First-principles data

Within PBEsol, Ca3MnReO7 [I4mm] is found to have a heat of formation of -2.39 eV/atom.
WS2 [P63/mmc] (+0.5% biaxial strain in the (0001) plane) was studied in PBE+D3(BJ), where its strain component in the direction normal to (0001) equals -0.161 %.
tetragonal InAgTe2 [P-42_1m, tetragonal] was studied in PBEsol, where its computed E_g equals 0.00 eV. When InAgTe2 (chalcopyrite, I-42d) is measured, the band gap is 0.95 eV (thermal gap at 0 K).
Within PET-OMat-S (machine-learned potential), rhombohedral TiBiSc2O6 [R3, rhombohedral] is found to have an elastic constant C44 of 48.99 GPa.
Within rigid-ion Morse (force field), cubic Ni4TiSnO8 [F-43m, cubic] (remark: not the ground state) is found to have a minimum optical phonon frequency ω_min at the Γ point (imaginary modes negative) of 144.3 1/cm.
trigonal ordered Cd0.5Hg0.5S0.5Se0.5 [P3m1, trigonal] (under uniaxial strain of -0.75% in the [11-20] direction) was studied in PBE, where its cell parameter a equals 4.317 Å, its cell parameter along the c axis equals 7.066 Å, its mass per unit volume equals 6.208 g/cm3, its ⟨d_NN⟩ equals 2.619 Å, its distance from selenium to the closest atom in its first coordination shell equals 2.681 Å and its longest Se bond length in the first coordination shell equals 2.702 Å.
Within LDA, Hf2SSe2Te [P3m1] is found to have a DOS near E_F (about ±0.2 eV) of 0.195 states/eV per atom.
Within SevenNet-l3i5+D3(BJ) (machine-learned potential), monoclinic SnPtS4 [P2/m, monoclinic] is found to have a Hill shear modulus of 24.45 GPa, an E_VRH of 61.66 GPa and a ν (Hill average) of 0.261.
hexagonal germanium monoselenide [P6_3mc, hexagonal] was studied in LDA, where its heat of formation equals -0.07 eV/atom. In experiments on GeSe (Pnma), the formation enthalpy is -50.3 kJ/mol, or -0.261 eV/atom (298.15 K, fluorine combustion calorimetry).
Within RPBE, trigonal InTiAs2 [P3m1, trigonal] is found to have a DOS near E_F (about ±0.2 eV) of 0.703 states/eV per atom, a mean Fermi velocity ⟨v_F⟩ of 1.506 10⁵ m/s, a near-E_F spin polarization of 78.96 % and a maximum atom-resolved spin moment of 0.684 μB.
A free-standing 2D crystal of ordered GaSe0.5S0.5 (uniaxially strained by +2% along a shortest lattice vector, transverse dimensions unchanged) was studied in HSE06, where its computed E_g equals 2.71 eV.
hexagonal Mn2SbPb [P-6m2, hexagonal] (-1% equibiaxial strain in (0001)) was studied in PBE, where its net spin moment equals 1.60 μB per atom.
Within r²SCAN, cubic Mo4InSe8 [F-43m, cubic] (under uniaxial strain of +3% in the [110] direction) (remark: doubtful: the cells may differ in a second way, such as a distortion that only some of them made, so their differences needn't come from the stated change) is found to have a maximum atom-resolved spin moment of 0.264 μB.
Within PBEsol, cubic AuTl3 [Pm-3n, cubic] (remark: doubtful) is found to have a DOS near E_F (about ±0.2 eV) of 0.351 states/eV per atom.
monoclinic TiRuNi2Si8 [P2/m, monoclinic] (P = 4 GPa) was studied in PBEsol, where its average volume per atom equals 13.8 Å³/atom.
Within PBEsol, Cd6S2Se3Te [P31m] is found to have a cell parameter a of 7.432 Å, a cell parameter along the c axis of 7.003 Å, a mass per unit volume of 5.468 g/cm3, a ⟨d_NN⟩ of 2.590 Å, a distance from selenium to the closest atom in its first coordination shell of 2.635 Å and a longest Se bond length in the first coordination shell of 2.644 Å.
tetragonal ordered PbZr0.5Ti0.5O3 [I4mm, tetragonal] was studied in r²SCAN (remark: doubtful: it relaxed to a cell whose proportions differ from the given one's by over 8%), where its heat of formation equals -2.68 eV/atom.
Within GW (G₀W₀@PBEsol), CsRbO [F-43m] (-0.5% biaxial strain in the (001) plane) is found to have a computed minimum direct energy gap of 3.377 eV.
Within PBEsol, wurtzite cadmium selenide is found to have an average volume per atom of 28.3 Å³/atom. Experimentally, CdSe (P63mc) has a volume of 28.05 Å³/atom (diffraction).
Within GFN1-xTB (tight binding), cubic TiIn3N4 [Pm-3m, cubic] (remark: without LO-TO splitting) is found to have a maximum zone-center phonon frequency (no LO-TO splitting) of 426 1/cm.
A sheet of NiI2 was studied in PBE, where its minimum optical phonon frequency ω_min at the Γ point (imaginary modes negative) equals 71.77 1/cm.
monoclinic ordered Mg0.375Hg0.625O [Pm, monoclinic] was studied in MACE-MPA-0 (machine-learned potential), where its bulk elastic modulus equals 86 GPa.
trigonal CsRbHfF6 [P3m1, trigonal] was studied in WC, where its computed E_g equals 7.49 eV.
trigonal HfSiC2 [P3m1, trigonal] was studied in PET-OMAD-S (machine-learned potential), where its Hill shear modulus equals 55.33 GPa, its E_VRH equals 149.7 GPa, its elastic constant C11 equals 293.3 GPa, its elastic constant C12 equals 99.72 GPa, its elastic constant C13 equals 97.69 GPa and its elastic constant C33 equals 346.9 GPa.
monoclinic ordered TiSi0.25Ge0.75 [Cm, monoclinic] was studied in PBEsol, where its mean distance d_avg of the 10 nearest atoms from the Ti site equals 2.839 Å.
Within LAK, HgBa2Ca2Cu3O8 [P4/mmm] is found to have a DOS near E_F (about ±0.4 eV) of 0.166 states/eV per atom.
cubic Ta6AgAl [Pm-3, cubic] (+1.5% (001) biaxial strain, out-of-plane dimension fixed) was studied in LDA, where its ⟨d_NN⟩ equals 2.647 Å, its distance from aluminum to the closest atom in its first coordination shell equals 2.870 Å and its longest Al bond length in the first coordination shell equals 2.899 Å.
Within HSE06+D4, 8H-silicon carbide (under uniaxial strain of -4.5% in the [0001] direction) is found to have a computed minimum direct energy gap of 3.800 eV. Measurements on unstrained SiC (3C, F-43m) find a smallest direct gap of 5.8 eV (X5v-X1c critical point transition, assigned with band calculation, reflectivity).
Within PBEsol, hexagonal LuLaRu6Si4 [P6/mmm, hexagonal] (P = 3 GPa) is found to have an average volume per atom of 15.7 Å³/atom.
Mo3NbN4 [Cmmm] was studied in PET-OMAD-S (machine-learned potential), where its heat of formation equals -0.48 eV/atom.
hexagonal GaB5N6 [P-62m, hexagonal] was studied in r2SCAN+D3(BJ) (remark: doubtful), where its CBM effective mass equals 0.72 m_e.
rhombohedral LaLuSc2O6 [R32, rhombohedral] was studied in MACE-MPA-0 (machine-learned potential) (remark: without LO-TO splitting), where its maximum zone-center phonon frequency (no LO-TO splitting) equals 662 1/cm.